Q: What does DFT-PBEsol give for cubic perovskite SrVO3?
A: The shear modulus μ is 120 GPa and the Young's modulus E is 300 GPa.
Experiment gives it a shear modulus of 90 GPa and a Young's modulus of 224 GPa.